First-principles data

We ran LDA on Hf4S5Te3 [Pm] (uniaxial [100] strain of +1.6%, laterally clamped) and found that its density of states within about 0.4 eV of the Fermi energy is 0.168 states/eV per atom.
We ran GGA-PBEsol on c-Zr3N4 [I-43d] (under biaxial strain of -2% in the (001) plane) and found that its volume per atom is 10.5 Å³/atom. When unstrained Zr3N4 (I-43d) is measured, the volume is 10.94 Å³/atom (diffraction).
We ran LDA on As2Se3 [P-3m1] and found that its formation energy per atom is -0.12 eV per atom. In experiments on As2Se3 (phase not stated), the formation enthalpy is -102.6 kJ/mol.
We ran HISS on Ta2Si [I4/mcm] (+2.4% uniaxial strain along [100]) and found that its volume per atom is 16.0 Å³/atom.